| Crystal | Space group | Method | Shear modulus μ [GPa] | Young's modulus [GPa] | Poisson's ratio | ρ [g cm⁻³] | B [GPa] | Universal anisotropy factor AU | experiment |
|---|---|---|---|---|---|---|---|---|---|
| Mn3C2 (manganese carbide) | R-3c | r2SCAN meta-GGA | 109 | 283 | 0.30 | 6.57 | 241 | 0.18 | - |
| MnCrTi3(PO4)6 | P1 | r2SCAN+U | 51.2 | 133 | 0.30 | 3.09 | 110 | 0.51 | - |
| Ba2MgPd3As4 | P-4m2 | r2SCAN meta-GGA | 36.9 | 95.3 | 0.29 | 7.00 | 76.6 | 0.31 | - |
| orthoenstatite-type magnesium metagermanate | - | r2SCAN meta-GGA | 65.7 | 166 | 0.27 | 4.27 | 117 | 0.07 | MgGeO3 (ilmenite, R-3): density = 4.97 g/cm³, bulk modulus = 187 GPa (powder, isothermal, K' assumed 4, cubic anvil press XRD) |
| ZrB12 | Fm-3m | r2SCAN meta-GGA | 216 | 499 | 0.15 | 3.63 | 239 | 0.35 | density = 3.7 g/cm³ (UB12 type), bulk modulus = 234 GPa (from elastic constants measured at low temperature) |
| Ba3Sc2TaO9 (barium scandium tantalum oxide) | P-3m1 | r2SCAN meta-GGA | 84.8 | 214 | 0.26 | 6.45 | 148 | 0.03 | - |
| CoNi intermetallic | R-3m | r2SCAN meta-GGA | 99.7 | 261 | 0.31 | 9.22 | 224 | 1.6 | CoNi (fcc, Fm-3m): shear modulus = 69.6 GPa, Young's modulus = 183.4 GPa (tensile test) |
| ScWB4 (scandium tungsten boride) | P6/mmm | r2SCAN meta-GGA | 224 | 522 | 0.17 | 8.21 | 261 | 0.12 | - |